Simulation summary

According to TPSS, Y2Hg2In in P4/mbm (-4.5% biaxial strain in the (100) plane) has a calculated electronic band gap of 0.00 eV.
At the r²SCAN level, Rh5Sn3 in Cmmm (-2.4% biaxial strain in the (001) plane) (remark: doubtful) shows an energy difference ΔE with respect to the unstrained lattice of 17.85 meV/atom.
According to PBE0, thortveitite-type In₂Ge₂O₇ has a calculated electronic band gap of 4.53 eV. Measurements on In2Ge2O7 (C2/m) find a band gap of 4.43 eV.
At the r²SCAN level, rhombohedral Ru₂AgCu₄ in R3m (under biaxial strain of +0.75% in the (0001) plane) shows a unit cell dimension a of 2.662 Å, a c-axis length of 45.21 Å, a ρ of 10.13 g/cc, a mean nearest-neighbour distance of 2.567 Å, a shortest Ru–neighbor distance in the first coordination shell of 2.611 Å and a longest Ru–neighbour distance in the first coordination sphere of 2.893 Å.
According to PET-OMat-S (machine-learned potential), rhombohedral SrY₄Te₅ in R3̄m (remark: without LO-TO splitting) has a highest phonon wavenumber at q = 0 (without LO–TO splitting) of 167 1/cm.
At the PBEsol+DMFT level, tetragonal Fe₂InS₂ in I4/mmm shows a max. long-lived d moment (PM state) of 0.190 μ_B, a max. instantaneous d moment of 1.809 μ_B and a quasiparticle mass enhancement factor m*/m_b of 1.341.
According to GGA-PBEsol, monoclinic CuV₂Se₄ in C2/m has an atomic volume of 17.0 A^3/atom.
At the r2SCAN+D3(BJ)+SOC level, Na5NpO6 in C2/m shows an atomic volume of 12.5 A^3/atom. Measurements on Na5NpO6 (C2/m) find a volume of 13.07 Å³/atom (298 K, diffraction).